Pb2FeNbO6 (space group No. 123), under biaxial strain of -0.8% in the (001) plane by DFT-PBEsol -> DOS near EF (about ±0.2 eV) 0.309 states/eV per atom, spin polarization ratio near the Fermi energy -48.04 %, largest atomic spin magnetic moment 2.893 μ_B [experiment: unstrained PbFe0.5Nb0.5O3 (alloy, rhombohedral perovskite, R3): ordered moment 0.8 μB (polycrystal, for Fe, 77 K, neutron diffraction)]
PtNi3Ga4 (space group No. 146) by DFT-PBE -> DOS near EF (about ±0.2 eV) 0.326 states/eV per atom
NaTiNBr (space group No. 160), under biaxial strain of +1.5% in the (0001) plane by SCAN (remark: doubtful) -> DOS near EF (about ±0.2 eV) 0.201 states/eV per atom, spin polarization ratio near the Fermi energy 98.90 %
Hf2S2SeTe (space group No. 156), with the lattice vectors of Mo2S2SeTe by rev-vdW-DF2 -> DOS near EF (about ±0.2 eV) 0.723 states/eV per atom
CaFe2HfO6 (space group No. 155), at a pressure of 1.5 GPa by DFT-PBE -> DOS near EF (about ±0.2 eV) 0.456 states/eV per atom, spin polarization ratio near the Fermi energy -75.77 %, largest atomic spin magnetic moment 2.573 μ_B
Hf5C2N3 (space group No. 166) by DFT (LDA) -> DOS near EF (about ±0.2 eV) 0.230 states/eV per atom
Pt3PdGeSi3 (space group No. 6), under uniaxial strain of -1% in the [100] direction by DFT (LDA) -> DOS near EF (about ±0.2 eV) 0.235 states/eV per atom, E_strain 0.782 meV per atom, uniaxial stress (tension positive) -1.659 GPa
Ag3Sb (space group No. 221) by DFT-PBEsol -> DOS near EF (about ±0.2 eV) 0.272 states/eV per atom, average Fermi velocity 11.16 10⁵ m/s, modulus of rigidity (Hill average) 25.87 GPa, aggregate Young's modulus Y (VRH) 71.58 GPa, C11 135.2 GPa, C12 85.57 GPa
Heusler Ni2MnSn (space group Fm-3m) by revPBE -> DOS near EF (about ±0.2 eV) 0.604 states/eV per atom, average Fermi velocity 4.717 10⁵ m/s, spin polarization ratio near the Fermi energy -25.38 %, largest atomic spin magnetic moment 3.664 μ_B
D023 ZrAl3 (space group No. 139), at a pressure of 5 GPa by DFT-PBEsol -> DOS near EF (about ±0.2 eV) 0.265 states/eV per atom
HfVO4 (space group I-4m2) by PBE+U -> DOS near EF (about ±0.2 eV) 0.557 states/eV per atom, spin polarization ratio near the Fermi energy 100 %, largest atomic spin magnetic moment 1.197 μ_B
In2SbBr (space group P-6m2) by DFT (LDA) -> DOS near EF (about ±0.2 eV) 0.430 states/eV per atom
NbCr2Si6 (space group No. 21), under biaxial strain of -2% in the (001) plane by DFT-PBE -> DOS near EF (about ±0.2 eV) 0.472 states/eV per atom, E_strain 13.91 meV per atom, mean in-plane normal stress in the tension-positive convention -8.646 GPa
TiNbN2 (space group No. 123), under biaxial strain of +1.6% in the (110) plane by DFT-PBEsol -> DOS near EF (about ±0.2 eV) 0.484 states/eV per atom, E_strain 11.32 meV per atom, mean in-plane normal stress in the tension-positive convention 11.63 GPa
Cu2NI (space group No. 119) by DFT (LDA) -> DOS near EF (about ±0.2 eV) 0.679 states/eV per atom, average Fermi velocity 3.534 10⁵ m/s
HfTi3N4 (space group Cmmm), +3% biaxial strain in the (100) plane by DFT-PBEsol -> DOS near EF (about ±0.2 eV) 0.420 states/eV per atom, E_strain 30.54 meV per atom, mean in-plane normal stress in the tension-positive convention 16.07 GPa
RuPdGe (space group P4/nmm) by DFT (LDA) -> DOS near EF (about ±0.2 eV) 1.275 states/eV per atom
CsCl-type MgAu by DFT (r2SCAN) -> DOS near EF (about ±0.2 eV) 0.269 states/eV per atom, average Fermi velocity 14.05 10⁵ m/s
B2 NiMn by DFT-PBEsol -> DOS near EF (about ±0.2 eV) 0.765 states/eV per atom, average Fermi velocity 3.555 10⁵ m/s, spin polarization ratio near the Fermi energy -64.07 %, largest atomic spin magnetic moment 3.416 μ_B
BaSrIrO4 (space group No. 107), under biaxial strain of +1.2% in the (001) plane by DFT (LDA) -> DOS near EF (about ±0.2 eV) 0.549 states/eV per atom
rock-salt LuTe by DFT (r2SCAN) -> DOS near EF (about ±0.2 eV) 0.534 states/eV per atom, average Fermi velocity 8.433 10⁵ m/s
TiReS4 (space group No. 187), at a pressure of 2 GPa by DFT (LDA) -> DOS near EF (about ±0.2 eV) 0.766 states/eV per atom, largest atomic spin magnetic moment 0.000 μ_B
TiN by LAK -> DOS near EF (about ±0.2 eV) 0.420 states/eV per atom, average Fermi velocity 7.185 10⁵ m/s, modulus of rigidity (Hill average) 188.1 GPa, aggregate Young's modulus Y (VRH) 459.9 GPa, C11 580.6 GPa, C12 124.5 GPa [experiment: shear modulus 210 GPa (polycrystal, 298 K), Young's modulus 440 GPa, C11 625 GPa (cubic), C12 165 GPa (cubic)]
Mn4HgPb (space group No. 187), under biaxial strain of -1.2% in the (10-10) plane by revTPSS -> DOS near EF (about ±0.2 eV) 0.800 states/eV per atom, spin polarization ratio near the Fermi energy 13.17 %, largest atomic spin magnetic moment 3.552 μ_B
Sb2S2Te (space group No. 109), with the lattice vectors of Ga2S2Te by DFT-PBE -> DOS near EF (about ±0.2 eV) 0.623 states/eV per atom
FeNi (space group R-3m) by DFT (LDA) -> DOS near EF (about ±0.2 eV) 1.160 states/eV per atom, average Fermi velocity 3.111 10⁵ m/s, spin polarization ratio near the Fermi energy -22.38 %, largest atomic spin magnetic moment 2.199 μ_B [experiment: FeNi (alloy, Fm-3m): ordered moment 2.6 μB (for Fe, neutron diffuse scattering)]
MnFe (space group No. 123) by DFT-PBE (remark: doubtful) -> DOS near EF (about ±0.2 eV) 1.553 states/eV per atom, average Fermi velocity 3.142 10⁵ m/s
CoMnO3 (space group R-3) by RPBE (remark: not the ground state) -> DOS near EF (about ±0.2 eV) 0.618 states/eV per atom, spin polarization ratio near the Fermi energy -59.24 %, largest atomic spin magnetic moment 2.748 μ_B
Hf3Nb3C4 (space group No. 156) by DFT-PBE -> DOS near EF (about ±0.2 eV) 0.490 states/eV per atom
Co3PtSi4 (space group No. 146) by DFT-PBE -> DOS near EF (about ±0.2 eV) 0.432 states/eV per atom
RuCo4Ni2 (space group No. 8) by DFT (r2SCAN) -> DOS near EF (about ±0.2 eV) 0.962 states/eV per atom, spin polarization ratio near the Fermi energy -58.82 %, largest atomic spin magnetic moment 1.939 μ_B
VTe2, sheet by DFT-PBE (remark: doubtful) -> DOS near EF (about ±0.2 eV) 0.646 states/eV per atom, largest atomic spin magnetic moment 0.625 μ_B